Simulation summary

| Compound | Space group | Theory | Volume [A^3/atom] | lab value |
|---|---|---|---|---|
| Cu2ZnSiS4 | Pmn21 | HSE06 | 18.3 | volume 18.26 Å³/atom (296 K, diffraction) |